DFT results

[r²SCAN] BaAu2ZnIn (F222): near-Fermi-level density of states (DOS, window half-width ≈ 0.4 eV) = 0.502 states/eV per atom
[r²SCAN] La2Rh4NiPdB2 (I4/mmm): D_calc = 9.514 g/cm³, mean distance to the closest neighbouring atom = 2.274 Å, cell parameter a = 6.034 Å, c = 8.400 Å, mean bond length at the Ni site for 2-fold coordination = 2.003 Å, mean bond length at the Pd site for 2-fold coordination = 2.197 Å
[DD-r2SCANH] K3LuBi2O8 (P-3m1): theoretical bandgap = 4.19 eV
[PBEsol] TaRuCo (P63/mmc), uniaxially strained by -3% along [0001]: softest optical mode frequency at q = 0 (negative if unstable) = 88.55 1/cm
[PET-MAD-S 1.6 (machine-learned potential)] Ta3Mo3Al2C4 (P3m1): Hill shear modulus = 96.67 GPa, Young's modulus E in the Hill approximation = 246.0 GPa, C11 = 272.8 GPa, C12 = 95.59 GPa, C13 = 151.5 GPa, C33 = 297.4 GPa
[r²SCAN] double perovskite NaLa2TaO6, -2.4% (010) biaxial strain: volume per atom = 13.5 Å³ per atom
[PET-OMAD-S (machine-learned potential)] lithium metavanadate (LiVO3) (Cm): volume per atom = 15.2 Å³ per atom
[PBEsol] Au2Al (C2/m) (remark: without LO-TO splitting): top zone-centre optical mode = 295 1/cm
[HSE06] LaZn2GaAl (Imm2): volume per atom = 20.0 Å³ per atom
[GFN1-xTB (tight binding)] fcc copper, uniaxially strained by -1% along [110]: volume per atom = 13.9 Å³ per atom; vs observed: unstrained Cu (Fm-3m): volume = 11.81 Å³/atom (diffraction)
[PBEsol] TaW4Mo (Cmm2): volume per atom = 15.9 Å³ per atom
[r²SCAN] Y4Pd3PtBi4 (P-43m): bulk modulus B_0 = 88 GPa